At the DFT (PBEsol) level, YB₆ in Pm3̄m shows a formation enthalpy of -0.4 eV atom⁻¹. According to DFT (r2SCAN), TiWN in P3m1 has a formation enthalpy of -0.9 eV atom⁻¹. According to revPBE, BaAlGeH in P3m1 has a formation enthalpy of -0.6 eV atom⁻¹. At the DFT (PBE) level, LuHf2B6 in R-3m (remark: doubtful: it includes the strain energy of another functional's geometry) shows a formation enthalpy of -0.9 eV atom⁻¹. According to MACE-MPA-0 (machine-learned potential), L10 AuCu in P4/mmm has a formation enthalpy of 0.0 eV atom⁻¹. When it is measured, the formation enthalpy is -18 kJ/mol (at 320 K, by liquid tin solution calorimetry). According to DFT (r2SCAN), antifluorite Li₂S has a formation enthalpy of -1.5 eV atom⁻¹. Experiment gives it a formation enthalpy of -441.4 kJ/mol (298.15 K). According to DFT (PBEsol), CaAg3 in Pm-3m has a formation enthalpy of -0.1 eV atom⁻¹. At the SevenNet-0 (machine-learned potential) level, Ag₂InGa in P4/mmm (remark: doubtful: it relaxed to a cell whose proportions differ from the given one's by over 8%) shows a formation enthalpy of 0.0 eV atom⁻¹. According to DFT (PBEsol), MgGeO₂ in R3̄m has a formation enthalpy of -1.7 eV atom⁻¹. At the PET-OMAD-S (machine-learned potential) level, Zr₂TaB₆ in R3̄m shows a formation enthalpy of -1.0 eV atom⁻¹. According to DFT (r2SCAN), Zr₂CP in P3̄m1 has a formation enthalpy of -1.1 eV atom⁻¹. At the DFT (r2SCAN) level, GaInP₂ in P3m1 shows a formation enthalpy of -0.4 eV atom⁻¹. At the DFT (r2SCAN) level, Ta₂Mo₂CN in I4̄m2 shows a formation enthalpy of -0.5 eV atom⁻¹. At the DFT (PBEsol) level, CdIn₂ in Fm3̄m shows a formation enthalpy of 0.1 eV atom⁻¹. At the DFT-LDA level, Ba₂RuTaO₆ in Fm3̄m shows a formation enthalpy of -3.0 eV atom⁻¹. According to DFT (PBE), half-Heusler TiNiGe in F-43m has a formation enthalpy of -0.7 eV atom⁻¹. According to PET-MAD-S 1.6 (machine-learned potential), GaAl2P3 in I-4m2 has a formation enthalpy of -0.7 eV atom⁻¹. At the SCAN level, NiAs-type MgSe shows a formation enthalpy of -1.4 eV atom⁻¹. As measured, MgSe (phase not stated) has a formation enthalpy of -272.9 kJ/mol. At the DFT (PBE) level, gamma-TiAl in P4/mmm shows a formation enthalpy of -0.4 eV atom⁻¹. In experiments on TiAl (P4/mmm), the formation enthalpy is -72.7 kJ/mol, or -0.377 eV per atom. At the DFT (PBE) level, TiCuAl₂ in P4/mmm shows a formation enthalpy of -0.3 eV atom⁻¹. According to PET-OMat-S (machine-learned potential), GaB₃P₄ in P4̄3m has a formation enthalpy of -0.2 eV atom⁻¹. At the DFT (PBEsol) level, IrCu in P-6m2 shows a formation enthalpy of 0.1 eV atom⁻¹. At the PET-OMAD-S (machine-learned potential) level, Ta4As3P in C2 shows a formation enthalpy of -0.7 eV atom⁻¹. According to DFT (r2SCAN), TiCoCuAl in P4mm has a formation enthalpy of -0.3 eV atom⁻¹.